DFT results

HSE06 hybrid DFT gives a (100) slab of BaCoO3 (barium cobaltite) [Cmcm, No. 63] (5.7 Å slab) a highest spin moment of any atom of 2.174 Bohr magnetons.
vdW-DF gives LiLa2FeO6 [R-3, No. 148] (remark: not the ground state) a highest spin moment of any atom of 2.276 Bohr magnetons.
GGA-PBEsol predicts that PrSF [P4/nmm] has a highest spin moment of any atom of 1.926 Bohr magnetons.
HSE06 hybrid DFT gives SrPb3Cu2O6 [C2, No. 5] (remark: doubtful) a highest spin moment of any atom of 0.597 Bohr magnetons.
HSE06 hybrid DFT predicts that a (100) slab of CuTa2O6 (copper(II) tantalate) [P-1, No. 2] (10.9 Å slab) (remark: not the ground state) has a highest spin moment of any atom of 0.775 Bohr magnetons.
HSE06 hybrid DFT gives MoRuIrO6 [P3m1, No. 156] a highest spin moment of any atom of 1.790 Bohr magnetons.
r2SCAN meta-GGA predicts that CsNiCl3-type rubidium cobalt trichloride has a highest spin moment of any atom of 2.625 Bohr magnetons. As measured, it has an ordered moment of 3.19 μB (for Co, 1.5 K, neutron powder diffraction).
N12-SX predicts that K substituting for Sr in cubic perovskite SrFeO3 [Pm-3m] (1 in 8) has a highest spin moment of any atom of 3.025 Bohr magnetons.
r2SCAN meta-GGA predicts that the (010) surface of La2ZnIrO6 [P21/c] (11.5 Å film) (remark: doubtful: two programs disagree under PBEsol) has a highest spin moment of any atom of 0.517 Bohr magnetons.
PBEsol+SOC predicts that Mn2RhAuSb2 [P-4m2, No. 115] has a highest spin moment of any atom of 3.809 Bohr magnetons and a magnitude of the largest atomic orbital magnetic moment of 0.030 Bohr magnetons.
HSE06 hybrid DFT predicts that the (100) surface of BaSrRu2O6 [I-42m] (11.1 Å film) has a highest spin moment of any atom of 1.214 Bohr magnetons.
GGA-PBEsol gives a sheet of U2O4BrCl a highest spin moment of any atom of 0.841 Bohr magnetons and a mixing energy relative to isostructural UO2Br and UO2Cl sheets of 0.103 meV atom⁻¹.
HISS gives Co_Se⁰ in shandite Co3Sn2Se2 (cell size N_atoms = 28) a highest spin moment of any atom of 1.988 Bohr magnetons.
HSE06 hybrid DFT predicts that PaCl4 (protactinium tetrachloride) [I41/amd, No. 141] has a highest spin moment of any atom of 0.909 Bohr magnetons.
r2SCAN+rVV10 gives Rb2MgMnF6 [P4/mmm, No. 123] (remark: not the ground state) a highest spin moment of any atom of 4.391 Bohr magnetons.
r2SCAN+rVV10 predicts that the FePd3Cu (100) surface [Cmcm, No. 63] (7.8 Å slab) has a highest spin moment of any atom of 3.594 Bohr magnetons.
DFT-LDA gives Al_i⁰ in Sr4MoAlO8 [Cmmm, No. 65] (cell size N_atoms = 28) (remark: doubtful: differences from other cells or methods may come from unequal k-meshes, smearings or other settings) a highest spin moment of any atom of 1.807 Bohr magnetons.
HSE06 hybrid DFT predicts that the (010) surface of BaSrCrO4 [P21/m] (14.4 Å film) has a highest spin moment of any atom of 1.613 Bohr magnetons.
r2SCAN meta-GGA gives I_S in NaLiH2S2 [C2, No. 5] (substitution level 1/8) (remark: doubtful: the result may have an error that comes from the set-up or the analysis) a highest spin moment of any atom of 0.094 Bohr magnetons.
GGA-PBEsol predicts that Rb_i⁰ in RbCl2 [I4/mmm, No. 139] (cell size N_atoms = 30) has a highest spin moment of any atom of 0.098 Bohr magnetons.
r2SCAN meta-GGA predicts that Mg2Sc2MnS6 [C2/m, No. 12] has a highest spin moment of any atom of 4.443 Bohr magnetons.
r2SCAN meta-GGA predicts that H_O (site 4 of 6) in P2WO8 [P-1, No. 2] (substitution level 1/32) (remark: doubtful: differences from other cells or methods may come from unequal k-meshes, smearings or other settings) has a highest spin moment of any atom of 0.206 Bohr magnetons.
GGA-PBEsol gives a (100) slab of PuOCl (plutonium oxychloride) [P4/nmm, No. 129] (3.9 Å slab) a highest spin moment of any atom of 4.157 Bohr magnetons.
HISS predicts that Cr substituting for Ti (3-fold site) in TiO [P-62m] (1 in 18) (remark: doubtful: differences from other cells or methods may come from unequal k-meshes, smearings or other settings) has a highest spin moment of any atom of 3.162 Bohr magnetons.
HISS gives VPt2S4Te2 [P-1, No. 2] a highest spin moment of any atom of 1.897 Bohr magnetons.
HSE06 hybrid DFT predicts that the NaCrSe2 (11-20) surface [R3m, No. 160] (9.3 Å slab) has a highest spin moment of any atom of 3.243 Bohr magnetons.
SCAN+rVV10 gives the NaDySe2 (11-20) surface [R-3m, No. 166] (4.1 Å slab) a highest spin moment of any atom of 4.926 Bohr magnetons.
PBEsol+SOC predicts that NaMn3O6 [C2/m, No. 12] has a highest spin moment of any atom of 2.516 Bohr magnetons and a magnitude of the largest atomic orbital magnetic moment of 0.009 Bohr magnetons.
PBEsol+SOC gives YMn3Al2Ga2O12 [C2/m, No. 12] (remark: not the ground state) a highest spin moment of any atom of 3.641 Bohr magnetons and a magnitude of the largest atomic orbital magnetic moment of 0.022 Bohr magnetons.
HSE06 hybrid DFT gives a nanosheet of NiBi2F8 [C2/m, No. 12] (1 ML) (remark: not the ground state) a highest spin moment of any atom of 1.794 Bohr magnetons.
LDA+U predicts that a nanosheet of InSnCrF6 [P3, No. 143] (2 monolayers) has a highest spin moment of any atom of 2.826 Bohr magnetons.
v2-sregTM predicts that Ta_Al in orthorhombic perovskite scandium aluminate (substitution level 1/8) (remark: doubtful: differences from other cells or methods may come from unequal k-meshes, smearings or other settings) has a highest spin moment of any atom of 0.947 Bohr magnetons.